As measured, TiIr (P4/mmm) has a volume of 14.74 Å³/atom (diffraction). We ran r2SCAN+rVV10 on TiIr [P4/mmm] and found that its atomic volume is 15 Å³/atom.

When W2C [R-3m] is calculated with HSE (remark: without LO-TO splitting), the top zone-centre optical mode is 712 cm-1.

When CaScZn4 [Pmmm] (+1% biaxial strain parallel to (001)) is calculated with r²SCAN, the lowest optical phonon frequency at Γ (imaginary shown as negative) is 89.34 cm-1.

We ran r²SCAN on TiOsIrAl [F-43m] and found that its a-axis lattice constant is 6.081 angstrom, its theoretical density is 13.51 g/cc and its average nearest-neighbour interatomic distance is 2.633 angstrom.

When NbIr3Si4 [R3] is calculated with r²SCAN, the formation enthalpy is -0.5 eV per atom.

We ran GFN1-xTB (tight binding) on Mo3S3Se2Te [Cm] (-1.5% biaxial strain parallel to (001)) (remark: doubtful: it relaxed to a cell whose proportions differ from the given one's by over 8%) and found that its atomic volume is 18 Å³/atom.

We ran vdW-DF-cx on Sc2O [P-3m1] (remark: without LO-TO splitting) and found that its top zone-centre optical mode is 416 cm-1.

We ran rVV10 on epsilon-InSe (uniaxial strain ε = +1.5% along [11-20]) and found that its lowest optical phonon frequency at Γ (imaginary shown as negative) is 18.08 cm-1.

When PbGeSi4 [Imm2] is calculated with r²SCAN, the isotropic shear modulus μ (Hill approximation) is 51.03 GPa, the Young's modulus (Voigt–Reuss–Hill average) is 124.6 GPa, the Hill-averaged Poisson ratio is 0.220, the isotropic aggregate VP is 5.528 km s⁻¹ and the polycrystalline shear wave velocity is 3.310 km s⁻¹.

When MgZnK2F6 [Fm-3m] (in the MgZnTl2F6 lattice) is calculated with PET-MAD-S 1.6 (machine-learned potential), the lowest optical phonon frequency at Γ (imaginary shown as negative) is 91.53 cm-1.

In experiments on AgNCO (P21/m), a = 5.474, b = 6.378, c = 3.417 Å (neutron powder diffraction, on the paper's own axes). In experiments on unstrained AgNCO (P21/m), the density is 4 g/cm³ (cyanate). We ran r2SCAN+D3(BJ) on AgNCO [P2_1/m] (+2% biaxial strain parallel to (001)) and found that its a-axis lattice constant is 3.360 angstrom, its cell length b is 6.274 angstrom, its c lattice constant is 5.510 angstrom, its theoretical density is 4.288 g/cc, its average nearest-neighbour interatomic distance is 1.422 angstrom and its minimum distance from N to its nearest neighbors is 1.199 angstrom.

When NiPt [R-3m] ((10-10) biaxial strain, ε∥ = +2.25%, ε⊥ = 0) is calculated with GGA-PBEsol (remark: without LO-TO splitting), the top zone-centre optical mode is 227 cm-1.